Simulation summary

zincblende SiGe by WC => calculated minimum direct band gap 1.578 eV
orthorhombic Al3AgTi2 in Cmmm, #65, -1.5% equibiaxial strain in (010) by GGA-PBEsol => near-Fermi-level density of states (DOS, window half-width ≈ 0.2 eV) 0.484 states/eV per atom, strain energy per atom 4.847 meV/atom, half-trace of the in-plane stress tensor (compression negative) -3.405 GPa
HfTi3S3Se5 in P3m1 by rVV10 => minimum optical phonon frequency ω_min at the Γ point (imaginary modes negative) 17.25 cm⁻¹
Hf2TiC2 in R-3m by HSE => formation enthalpy -0.83 eV/atom
orthorhombic Zn3BeS2Se2 in Cmm2, #35, -1% equibiaxial strain in (001) by DD-PBE0 => calculated minimum direct band gap 3.386 eV
monoclinic WAlN3 in P21/m, #11 by GGA-PBEsol => crystal density 6.544 g cm⁻³, mean distance to the closest neighbouring atom 1.866 Å, lattice parameter a 5.517 Å, b lattice parameter 3.061 Å, lattice parameter c 7.720 Å, β (conventional cell) 100.2 deg
copper(II) molybdate-III by GGA-PBEsol (remark: not the ground state) => volume 11.0 A^3/atom [expt.: volume 11.13 Å³/atom (diffraction)]
rhombohedral AlGa2Y2Sb5 in R3m, #160 by r2SCAN+D3(BJ) => volume 33.2 A^3/atom
monoclinic BiSbSTeSe in Cm, #8, +2% equibiaxial strain in (100) by HLE16 => calculated energy band gap 0.66 eV
tetragonal AgRhMg4 in P4/mmm, #123 by HSE => bulk modulus 63 GPa
orthorhombic AlIn3SbP3 in Pmm2, #25, constrained to the In3AlAsP3 lattice by LDA => calculated minimum direct band gap 0.565 eV
Ta2PtCu3 in R-3m by r²SCAN => volume 14.1 A^3/atom
orthorhombic MoScN3 in Ama2, #40 by PET-MAD-S 1.6 (machine-learned potential) => formation enthalpy -1.05 eV/atom
tetragonal CuRh2Nb in P4/mmm, #123 by LDA => volume 13.6 A^3/atom
hexagonal BeSe (beryllium selenide) in P63/mmc, #194 by PBEsol+D3(BJ) => calculated minimum direct band gap 2.936 eV [expt.: BeSe (zincblende, F-43m): smallest direct gap 5.5 eV (direct gap at zone centre)]
SrNbNO2 in I4cm, +1% uniaxial strain along [110], other dimensions held by SevenNet-l3i5+D3(BJ) (machine-learned potential) => strain energy per atom 1.072 meV/atom, σ_uniaxial (tensile > 0) 2.559 GPa
hexagonal IrMo in P-6m2, #187 by r²SCAN => near-Fermi-level density of states (DOS, window half-width ≈ 0.2 eV) 0.741 states/eV per atom, average Fermi velocity 6.063 10⁵ m/s, orientationally averaged unscreened plasma frequency 7.432 eV, ħω_p,ab 7.558 eV, Drude plasma energy ħω_p along the c axis 7.176 eV, direction-averaged resistivity scaling figure of merit (ρ0λ) 5.988 10⁻¹⁶ Ω m²
trigonal Ga2Ag2LaSr in P-3m1, #164, +2.4% uniaxial strain parallel to [11-20] by HSE (remark: doubtful) => strain energy per atom 3.169 meV/atom
trigonal LaLiSTe in P3m1, #156 by MACE-MPA-0 (machine-learned potential) => shear modulus (VRH average) 14.45 GPa, E_VRH 37.92 GPa, C11 66.85 GPa, C12 24.19 GPa, C13 19.18 GPa, C33 49.05 GPa
CaF2-type platinum dialuminide, -3.6% uniaxial strain parallel to [001] by HSE12s => minimum optical phonon frequency ω_min at the Γ point (imaginary modes negative) 239.0 cm⁻¹
cubic Pd3NiSi8 in Pm-3m, #221 by MS-B86bl (remark: doubtful) => near-Fermi-level density of states (DOS, window half-width ≈ 0.4 eV) 0.310 states/eV per atom
monoclinic Sr2OBrI in C2/m, #12 by r²SCAN => volume 33.3 A^3/atom
cubic BeTe (beryllium telluride) in F-43m, #216 by TM => volume 22.0 A^3/atom
MoWS6 in P4cc by LDA => hole conductivity effective mass (directional harmonic mean) 0.926 mₑ
BaAlGaSe4 in Ama2 by PBEsol+SOC => calculated energy band gap 2.24 eV
Cs3TlIn2O6 in C2/m by GGA-PBEsol => static dielectric constant κ 15.5
tetragonal Ta2LuGe2 in I4/mmm, #139 by SCAN => near-Fermi-level density of states (DOS, window half-width ≈ 0.2 eV) 0.251 states/eV per atom
Ca6Mg3Ag2Au in Cmmm by GGA-PBEsol => formation enthalpy -0.27 eV/atom
monoclinic RhBr3 (rhodium tribromide) in C2/m, #12 by evGW0@r2SCAN => calculated minimum direct band gap 2.821 eV
trigonal Al2InP3 in P3m1, #156, +0.5% equibiaxial strain in (0001) by PBEsol on HSE06 bands with spin–orbit coupling => electron mobility (directional average, 300 K) 314.2 cm²/(V s), average in-plane electron mobility at 300 K (strain plane) 333.4 cm²/(V s), electron mobility μe normal to the strain plane at 300 K 275.8 cm²/(V s), hole mobility at 300 K averaged over x, y and z 108.5 cm²/(V s), ⟨μh⟩ in the strained plane (300 K) 152.2 cm²/(V s), hole mobility perpendicular to the strained plane at 300 K 21.05 cm²/(V s)
rhombohedral MnCaF6 in R-3, #148, +0.5% equibiaxial strain in (0001) by HISS => volume 15.9 A^3/atom
monoclinic Zn2CdMgSe2S2 in C2, #5 by r²SCAN => minimum optical phonon frequency ω_min at the Γ point (imaginary modes negative) 66.97 cm⁻¹